HSEsol run on HfTe2, sheet (remark: doubtful: this k-mesh is coarse for a metal) finished: workfunction = 4.76 eV
r²SCAN run on orthorhombic MgAlGaO₄ (No. 74) finished: theoretical lowest direct band-gap energy E_dir = 4.779 eV
PET-OMAD-S (machine-learned potential) run on alpha-Zr, under uniaxial strain of -0.5% in the [0001] direction finished: average volume per atom = 22.4 Å³/atom; vs experiment: unstrained Zr (P63/mmc): volume = 23.28 Å³/atom (diffraction)
DFT-LDA run on AlB5N4P2 (P3m1) finished: mean density of states in a window of roughly ±0.4 eV centred on E_F = 0.119 states/eV per atom
MACE-MPA-0 (machine-learned potential) run on YScAlN3 (I4mm) finished: average volume per atom = 12.0 Å³/atom
DFT-LDA run on trigonal TiSiC₂ (No. 156), (0001) biaxial strain, ε = +2% finished: theoretical band gap E_g = 0.99 eV
BLYP run on cubic Ba₂ZnTeO₆ (No. 225), (001) biaxial strain, ε = -1% (remark: doubtful) finished: directional harmonic mean hole mass ⟨1/m_h*⟩⁻¹ = 1.249 m_e
GGA-PBE run on tetragonal BaSc₂Si₂ (No. 99) finished: theoretical lowest direct band-gap energy E_dir = 0.730 eV
HSE06@PBE run on trigonal CdHgBe₂S₄ (No. 156), under uniaxial strain of -1.5% in the [0001] direction finished: theoretical lowest direct band-gap energy E_dir = 2.060 eV
GGA-PBE run on Ga3TeSeS, sheet, +1.5% biaxial strain in its plane finished: electron affinity χ = 3.90 eV
RPBE run on orthorhombic OsMnO₄ (No. 65) (remark: doubtful: it relaxed to a cell whose proportions differ from the given one's by over 8%) finished: magnetic moment = 0.41 μB per atom
SevenNet-l3i5 (machine-learned potential) run on orthorhombic BaAg₂ZrTe₄ (No. 35), under uniaxial strain of +2% in the [100] direction finished: ΔE vs. the undeformed cell = 0.757 meV/atom, σ_uniaxial (tensile > 0) = 0.373 GPa
GGA-PBE run on orthorhombic Mo₉Os₄Co₂ (No. 35) finished: magnetic moment = 0.00 μB per atom
GGA-PBEsol run on monoclinic W₃VGeSi₇ (No. 8) finished: mean density of states in a window of roughly ±0.4 eV centred on E_F = 0.251 states/eV per atom
PBE+D3(BJ) run on orthorhombic AlB₃N₄ (No. 44) finished: theoretical band gap E_g = 2.30 eV
GGA-PBEsol run on Hf5Zr2C7 (C2/m), -1% biaxial strain in the (100) plane finished: average volume per atom = 12.2 Å³/atom